Formula, Symmetry, System, Theory, Volume [Å³ per atom], experiment
Ac2H2ClFI2, R3m, "SL with (m, n) = (1, 1)", PET-MAD-S 1.6+D3(BJ) (machine-learned potential), 24.8, -
ordered Hf0.5Zr0.5NiCuAl, P-3m1, "SL with (m, n) = (2, 2)", r2SCAN meta-GGA, 14.7, -
Cr3Si-type RhNb3, -, -, r²SCAN+rVV10, 16.9, volume 16.73 Å³/atom (diffraction)
cubic Laves phase Al2La, -, -, SevenNet-0 (machine-learned potential), 22.5, -
intermetallic Y3ZrRh4, P4/mmm, -, DFT (PBEsol), 18.9, -
ordered Na0.5Li0.5TaO3, R3, "SL with (m, n) = (2, 2)", r2SCAN meta-GGA, 11.3, -
Fe3Pd2Pt2Ni, I4mm, 1 + 1 superlattice, MACE-MPA-0 (machine-learned potential), 13.9, -
intermetallic LaScAl4, Pmma, "SL with (m, n) = (2, 2)", SevenNet-0 (machine-learned potential), 20.4, -
intermetallic TaTiW2, P4/mmm, "SL with (m, n) = (1, 1)", TM, 16.3, -
MoP (molybdenum phosphide), P63/mmc, -, HSE06 hybrid DFT, 14.1, MoP (P-6m2): volume 14.35 Å³/atom (diffraction)
3R-NbS2, -, -, r²SCAN+D3(BJ), 19.4, -
ordered Ti0.75Hf0.25, P63/mmc, -, r2SCAN meta-GGA, 18.6, -